Al₆Cu₂Pt₃Rh (I4mm, tetragonal), +2% biaxial strain in the (001) plane
functional: r²SCAN
remark: without LO-TO splitting
highest phonon wavenumber at q = 0 (without LO–TO splitting): 349 cm^-1

AuO₅PZr (C2/c, monoclinic)
functional: r²SCAN
remark: without LO-TO splitting
highest phonon wavenumber at q = 0 (without LO–TO splitting): 1080 cm^-1

In3Al2AsSb4 (R3m)
functional: r²SCAN
remark: without LO-TO splitting
highest phonon wavenumber at q = 0 (without LO–TO splitting): 351 cm^-1

Al₄GeHfO₁₀ (Amm2, orthorhombic), at 5 GPa
functional: GGA-PBEsol
remark: without LO-TO splitting
highest phonon wavenumber at q = 0 (without LO–TO splitting): 896 cm^-1

ordered Y₂Hf₀.₅Zr₀.₅N₃ (C2/m, monoclinic), -3.6% biaxial strain in the (001) plane, other dimensions held
functional: r²SCAN
remark: without LO-TO splitting
highest phonon wavenumber at q = 0 (without LO–TO splitting): 626 cm^-1

CaNi₂O₇Sn₂ (I4/mmm, tetragonal)
functional: r²SCAN
remark: not the ground state; without LO-TO splitting
highest phonon wavenumber at q = 0 (without LO–TO splitting): 855 cm^-1

B₄NP₃ (Imm2, orthorhombic), +3% biaxial strain in the (010) plane
functional: LDA
remark: without LO-TO splitting
highest phonon wavenumber at q = 0 (without LO–TO splitting): 1074 cm^-1

ordered In₀.₂₅Al₀.₅Ga₀.₂₅P₀.₅Sb₀.₅ (Pm, monoclinic)
functional: HSE
remark: without LO-TO splitting
highest phonon wavenumber at q = 0 (without LO–TO splitting): 436 cm^-1

LuTaO₄ (lutetium tantalate) (C2/m, monoclinic)
functional: GGA-PBEsol
remark: without LO-TO splitting
highest phonon wavenumber at q = 0 (without LO–TO splitting): 856 cm^-1

MAX-phase CGaMo₂, +1% uniaxial strain along [1-100]
functional: GGA-PBEsol
remark: without LO-TO splitting
highest phonon wavenumber at q = 0 (without LO–TO splitting): 629 cm^-1

Ga₂H₆Sr (R3m, rhombohedral), on the lattice of RaGa2H6
functional: HSE06+D3(BJ)
remark: without LO-TO splitting
highest phonon wavenumber at q = 0 (without LO–TO splitting): 1830 cm^-1

CdS (cadmium sulfide) (R3m, rhombohedral), +0.75% biaxial strain in the (0001) plane
functional: Stillinger-Weber (force field)
remark: without LO-TO splitting
highest phonon wavenumber at q = 0 (without LO–TO splitting): 379 cm^-1
lab value: CdS (F-43m): highest zone-centre phonon = 246 cm⁻¹ (film, 4.1 nm, 100 K, in situ resonant Raman)